At the DFT (r2SCAN) level, Hf₄CN₃ (Cmmm) shows an average volume per atom of 11.8 Å³/atom.

According to rVV10, V₂Sn₂S₆TeSe (P3m1) has an average volume per atom of 22.8 Å³/atom.

According to DFT (PBEsol), ScInO₃ (R3c) has an average volume per atom of 12.1 Å³/atom.

According to DFT-LDA, Ca2Mg2OF6 (Pmmn) has an average volume per atom of 12.0 Å³/atom.

At the DFT (PBE) level, BaAlSi (P6̄m2) shows an average volume per atom of 27.9 Å³/atom.

According to DFT (PBEsol), Sn₃Ge₅ (P4̄3m) has an average volume per atom of 27.1 Å³/atom.

At the DFT (PBEsol) level, MgNiTe₄ (P2₁/c) shows an average volume per atom of 24.7 Å³/atom.

At the DFT (PBE) level, zinc-blende BeS shows an average volume per atom of 14.6 Å³/atom.

According to PET-MAD-S 1.6 (machine-learned potential), BaPbBiSbS6 (Cm) has an average volume per atom of 26.6 Å³/atom.

As measured, ZnTe (F-43m) has a volume of 28.22 Å³/atom (diffraction). At the MACE-MPA-0 (machine-learned potential) level, zinc-blende ZnTe shows an average volume per atom of 29.9 Å³/atom.

As measured, Cd2SnO4 (Pbam) has a volume of 12.51 Å³/atom (diffraction). At the PBE+D3 level, orthorhombic Cd₂SnO₄ shows an average volume per atom of 13.1 Å³/atom.

According to PET-MAD-S 1.6 (machine-learned potential), MgCd3Zn4Se8 (P3m1) has an average volume per atom of 25.4 Å³/atom.

Measurements on AlAs (F-43m) find a volume of 22.67 Å³/atom (diffraction). According to DFT (PBE), zinc-blende AlAs has an average volume per atom of 23.6 Å³/atom.

According to DFT (PBEsol), CsCl-type YCu has an average volume per atom of 20.1 Å³/atom.

At the DFT (PBEsol) level, PtNiAl₂ (P2₁) shows an average volume per atom of 13.3 Å³/atom.

When CaCl2 (Pnnm) is measured, the volume is 28.09 Å³/atom (diffraction). According to DFT (PBEsol), CaCl₂ (Fm3̄m) has an average volume per atom of 24.2 Å³/atom.

At the PET-OMAD-S (machine-learned potential) level, Ga₆PNAs₄ (Cm) shows an average volume per atom of 20.1 Å³/atom.

According to DFT (PBEsol), TaNbW₂O₈ (Cmm2) has an average volume per atom of 11.4 Å³/atom.

At the GFN1-xTB (tight binding) level, zinc-blende SiGe (F-43m) shows an average volume per atom of 23.1 Å³/atom.

At the r2SCAN+D3(BJ) level, In3Ga3Se5Te (Cm) shows an average volume per atom of 28.0 Å³/atom.

According to DFT (PBE), GaAl3N3P (P3m1) has an average volume per atom of 13.1 Å³/atom.

At the r2SCAN+SOC level, Au₄PbGe (I4̄m2) shows an average volume per atom of 20.5 Å³/atom.

At the DFT (PBE) level, Sc₄InN₅ (I4/mmm) shows an average volume per atom of 11.9 Å³/atom.

When ZrO2 (P42/nmc) is measured, the volume is 11.16 Å³/atom (diffraction). According to DFT (PBE), tetragonal ZrO₂ has an average volume per atom of 11.5 Å³/atom.